DFT results

Q: What does SCAN give for W3Si5C8 (P3m1, No. 156) (remark: doubtful: it includes the strain energy of another functional's geometry)?
A: The formation energy is 0.17 eV atom⁻¹.

Q: What does HSE06+D3 give for C18H10Cl2O2Se2 (P-1) (at 4 GPa) (remark: doubtful)?
A: The hole effective mass (harmonic mean over directions) is 3.587 m0.

Q: What does HSE06 hybrid DFT give for MgLa2C2 (I4/mmm, No. 139)?
A: The density of electronic states g(E) within roughly 0.2 eV on either side of the Fermi level is 0.384 states/eV per atom.

Task: estimate the r2SCAN meta-GGA result for K2FeFCl4 (P4/mmm, No. 123) (remark: not the ground state; doubtful).
Answer: me* 8.86 m0

Q: What does r2SCAN meta-GGA give for Sc4BAs2 (I4/mmm)?
A: The density of electronic states g(E) within roughly 0.2 eV on either side of the Fermi level is 0.598 states/eV per atom.

Task: estimate the HSE06 hybrid DFT result for ZrCoSi (Pnma) (-3% biaxial strain in the (100) plane).
Answer: density of electronic states g(E) within roughly 0.4 eV on either side of the Fermi level 0.446 states/eV per atom, strain energy Es 32.05 meV per atom and ⟨σ∥⟩ (tension positive) -12.30 GPa

Q: What does PET-OMAD-S (machine-learned potential) give for TiMo2Si2C5 (P3m1, No. 156)?
A: The c44 is 20.46 GPa and the Poisson's ratio (Hill) is 0.381.

Q: What does SevenNet-l3i5 (machine-learned potential) give for rosiaite (lead metaantimonate) (+1.5% uniaxial strain along [1-100])?
A: The volume is 15.3 Å3/atom.
Measurements on unstrained PbSb2O6 (P-31m) find a volume of 14.54 Å³/atom (diffraction).